DFT results

| compound | space group | system | method | remark | result | experimental value |
|---|---|---|---|---|---|---|
| Sc4ZrAg | #123 | - | DFT-LDA | - | theoretical band gap 0.00 eV | - |
| Au7Cu | #69 | - | EAM (force field) | - | GH 31.73 GPa; Young's modulus (Voigt–Reuss–Hill average) 89.48 GPa; ν_VRH 0.410; longitudinal wave velocity of the polycrystalline aggregate 3.369 km/s; vt (polycrystal) 1.317 km/s; Debye characteristic temperature from elastic data 175.1 K | - |
| Na2ScRuO6 | P4/mmm | P4/mmm order with 33% unlike pairs | rev-vdW-DF2 | doubtful: it includes the strain energy of another functional's geometry | relative energy vs. Fm-3m ordering 146.9 meV atom⁻¹ | - |
| Ir4Mn | C2/m | - | GGA-PBEsol | - | magnetic moment 0.00 μB per atom | - |
| C14H10N4O4 | #2 | under 1 GPa pressure | HSE06+D3 | - | volume per atom 9.8 Å³ per atom | C14H10N4O4 (P-1) at ambient pressure: volume 10.53 Å³/atom (298 K, diffraction) |
| SbSeI | P63mc | - | r2SCAN+D4 | - | volume per atom 33.2 Å³ per atom | SbSeI (Pnma): volume 31.15 Å³/atom (diffraction) |
| W3MoSe4Te4 | #8 | - | MACE-MPA-0+D3(BJ) (machine-learned potential) | without LO-TO splitting | maximum zone-center phonon frequency (no LO-TO splitting) 285 cm-1 | - |
| Pb5SnS5Se | #6 | [100] axis strained uniaxially by -2% | r2SCAN meta-GGA | - | theoretical direct band gap 0.318 eV | - |